revTPSS run on CaHfPd₄P₄ [C2/m, monoclinic] finished: density of states within about 0.2 eV of the Fermi level = 0.290 states/eV per atom
DFT (PBEsol) run on InC [P6₃/mmc, hexagonal] finished: density of states within about 0.2 eV of the Fermi level = 0.447 states/eV per atom, mean Fermi velocity = 6.099 10⁵ m/s
PET-OMat-S (machine-learned potential) run on CrB-type MnB finished: volume = 8 Å³ per atom [lab value: MnB (Pnma): volume = 8.59 Å³/atom (300 K, diffraction)]
GW (G0W0@PBE) run on cubic NaTaO₃ [Pm-3m, cubic] finished: calculated band gap = 3.6 eV [lab value: NaTaO3 (perovskite): band gap = 4.0 eV (undoped photocatalyst)]
MACE-MPA-0 (machine-learned potential) run on Nb2TiRe [P2/m] finished: lowest optical phonon at the zone centre (negative if imaginary) = 140.7 cm⁻¹
PBE0@PBE run on ordered Sn₀.₅Ge₀.₅O₂ [Pnc2, orthorhombic], +3% biaxial strain in the (001) plane finished: calculated smallest direct gap = 3.215 eV
DFT-LDA run on CdSn₃Cu₂O₆ [P4mm, tetragonal] finished: density of states within about 0.4 eV of the Fermi level = 0.249 states/eV per atom, spin polarisation near the Fermi level = -4.29 %
optB86b-vdW run on VSnSe₄, 2D sheet finished: net moment = 0.1 μB per atom
PBEsol+SOC run on ScAu₂ [I4/mmm, tetragonal] finished: calculated band gap = 0.0 eV
DFT (PBE) run on TiCo₂PtSi₄ [Pm, monoclinic], -1% uniaxial strain along [100] finished: lattice constant a = 5.453 Å, lattice constant b = 3.266 Å, lattice constant c = 6.130 Å, density = 7.197 g/cm³, mean distance to the nearest neighbour = 2.347 Å, shortest distance from Pt to its first shell of neighbours = 2.433 Å
DFT (r2SCAN) run on Ga₂NP [P-4m2, tetragonal] finished: shear modulus (Hill average) = 73.57 GPa, Young's modulus (Hill average) = 184.9 GPa, elastic constant C11 = 254.3 GPa, elastic constant C12 = 53.46 GPa, elastic constant C13 = 92.37 GPa
DFT (PBE) run on ordered GeS₀.₅Se₀.₅, 2D sheet finished: ionization potential = 4.3 eV
DFT (PBEsol) run on zinc-blende CuCl [F-43m], +0.75% biaxial strain in the (110) plane finished: energy relative to the unstrained cell = 0.277 meV/atom, mean in-plane stress, positive in tension = 0.311 GPa
vdW-DF-C09 run on Sr2TiSnO6 [Fm-3m] finished: volume = 13 Å³ per atom
DFT (PBE) run on WAs₂O₇ [P2₁/c, monoclinic], +0.8% biaxial strain in the (010) plane (remark: doubtful) finished: hole mass (harmonic mean over directions) = 2.175 m_e
DFT (PBEsol) run on Cd5HgS6 [Cm] finished: volume = 25 Å³ per atom